| formula | symmetry | system | measured | theory | result |
|---|---|---|---|---|---|
| Pt4CuAl3 | P4/mmm | - | - | DFT-PBEsol | lowest optical-branch frequency at the BZ center (negative for an imaginary mode) 57.81 cm-1 |
| tetradymite-type Bi2Se2Te | - | +1.5% (0001) biaxial strain | unstrained Bi2Se2Te (alloy, R-3m): band gap 0.25 eV (ARPES at 10-80 K) | SCAN+rVV10 | calculated minimum direct band gap 0.593 eV |